First-principles data

crystal, space group, case, observed, method, remark, result
Fe2IrPt3Ni2, "Pmmm, No. 47", -, -, rVV10, doubtful: it includes the strain energy of another functional's geometry, ΔH_f -0.08 eV/atom
Mn2NiPd, "P4/mmm, No. 123", -, -, PBE, -, magnetic moment per atom 0.00 μ_B/atom
Sc2TaNbO8, "P2, No. 3", +2.25% [010]/[100] shear strain, -, r2SCAN, -, calculated E_g (direct) 4.165 eV
ordered Sn0.6Si0.4, "Cm, No. 8", ε_biax = -3% in the (001) plane, -, PBEsol, -, volume 27.2 Å³/atom
ordered AlTe0.5Se0.5, "R3m, No. 160", -, -, PBE+D3, -, ΔH_f -0.53 eV/atom
Pb2ZrTiO6, "Amm2, No. 38", -, -, PBEsol, -, cell parameter a 4.021 Å; unit cell dimension b 8.008 Å; unit-cell edge length c 8.367 Å; volumetric mass density 8.006 g/cm^3; mean nearest-neighbour distance 2.039 Å; minimum first-shell distance around Pb 2.446 Å
WMo3SSe7, -, "ultrathin sheet, -1% in-plane biaxial strain", -, PBE+SOC, doubtful, CBM depth below vacuum 3.88 eV
CdZn5O6, "Cm, No. 8", uniaxially strained by -0.8% along [001], -, PBEsol, -, volume 12.5 Å³/atom
ordered W0.5Mo0.5S2, "P-6m2, No. 187", uniaxially strained by +1% along [11-20], -, GFN1-xTB (tight binding), doubtful: it relaxed to a cell whose proportions differ from the given one's by over 8%, volume 17.4 Å³/atom
PtPdGeSi, "P21/m, No. 11", "+1% (100) biaxial strain, out-of-plane dimension fixed", -, PBE, -, average DOS within approximately ±0.2 eV of the Fermi level 0.289 states/eV per atom
WCr3N4, "P-6m2, No. 187", -, -, PBE, doubtful, average DOS within approximately ±0.2 eV of the Fermi level 0.698 states/eV per atom
ordered PtTe0.5Se1.5, "P2/m, No. 10", ε_biax = +2% in the (001) plane, -, LDA, doubtful, average DOS within approximately ±0.4 eV of the Fermi level 0.304 states/eV per atom
InGaAlAs3, P63mc, -, -, PBEsol, -, volume 24.5 Å³/atom
W2CO, "P-6m2, No. 187", -, -, SevenNet-0 (machine-learned potential), -, lowest Γ-point phonon frequency excluding acoustic modes (imaginary reported as negative) -276.0 cm⁻¹
ordered Ge0.5Si0.5O2, "P21, No. 4", +0.75% [001]/[010] shear strain, -, PBEsol, -, calculated VBM–CBM gap 3.99 eV
K2Sn2AsSb, "P3m1, No. 156", uniaxially strained by +2% along [1-100], -, PBE, -, cell parameter a 4.391 Å; unit-cell edge length c 12.97 Å; volumetric mass density 3.978 g/cm^3; mean nearest-neighbour distance 3.063 Å; minimum first-shell distance around Sn 2.813 Å; maximum distance from Sn to its first-shell neighbors 2.927 Å
Mn5In3O14, "P31m, No. 157", -, -, PBE+U, -, volume 14.0 Å³/atom
SrMn3V4O12, "Im-3, No. 204", -, -, MACE-MPA-0 (machine-learned potential), -, volume 10.9 Å³/atom
Hf5GaSn3, "P63/mcm, No. 193", -, -, PBEsol, -, volume 20.2 Å³/atom
WP, "P-6m2, No. 187", uniaxially strained by -2% along [11-20], -, r2SCAN, -, average DOS within approximately ±0.2 eV of the Fermi level 0.359 states/eV per atom; average Fermi velocity 7.096 10⁵ m/s
Fe3Pt2Pd3, "P-4m2, No. 115", -, -, EAM (force field), -, c44 91.64 GPa
HfCrAs4, Cm, on the lattice of HfMoAs4, -, MS2, doubtful: so small a gap may close between the k-points, calculated VBM–CBM gap 0.05 eV
ordered Ge0.25Si0.75O2, "C2, No. 5", -, -, HSE06@PBE, -, calculated VBM–CBM gap 6.74 eV
Fe2Co3Ni3, P4mm, -, -, SevenNet-l3i5 (machine-learned potential), -, ΔH_f -0.05 eV/atom
Mg4CdZnAs4, "Pm, No. 6", -, -, vdW-DF-cx, -, volume 21.2 Å³/atom
C40 MoSi2, -, -, -, HSEsol, -, calculated VBM–CBM gap 0.54 eV
HfV3Si8, "Amm2, No. 38", uniaxially strained by -1.5% along [001], -, PET-OMat-S (machine-learned potential), -, volume 13.8 Å³/atom
V2TaNbO8, C2/m, -1.5% uniaxial strain along [100], -, PBE, -, maximum distance from Nb to its first-shell neighbors 2.017 Å; avg. transverse strain ε_T 0.556 %
Lu2In2AlGaN6, Pm, -, -, MACE-MPA-0+D3(BJ) (machine-learned potential), -, lowest Γ-point phonon frequency excluding acoustic modes (imaginary reported as negative) 85.70 cm⁻¹
CsSbF6, "R-3, No. 148", -, -, LDA, -, electron band mass 0.77 m₀
transjordanite (Ni2P), -, uniaxially strained by -1.2% along [0001], "unstrained Ni2P (C22, P-62m): a = 5.88, c = 3.36 Å; unstrained Ni2P (P-62m): density = 7.33 g/cm³ (300 K)", PBE, -, cell parameter a 5.908 Å; unit-cell edge length c 3.323 Å; volumetric mass density 7.357 g/cm^3; mean nearest-neighbour distance 2.264 Å; minimum first-shell distance around Ni 2.213 Å; maximum distance from Ni to its first-shell neighbors 2.652 Å
PbTiO3, "Amm2, No. 38", ε_biax = -3% in the (100) plane, "unstrained PbTiO3 (P4mm): volume = 12.67 Å³/atom (158 K, diffraction)", MACE-MPA-0 (machine-learned potential), -, volume 12.6 Å³/atom